Computed values

Calculations on BaP in P6̄2m with r2SCAN+rVV10 shifted to the HSE06 gap yield a refractive index for 589 nm light polarised normal to the c axis of 2.84 and a refractive index n_c at 589 nm of 3.54. With r2SCAN+rVV10, we obtain for stannous selenide (SnSe) in Cmcm a V/N of 33 Å³ per atom. Measurements on SnSe (Fm-3m) find a volume of 27.27 Å³/atom (diffraction).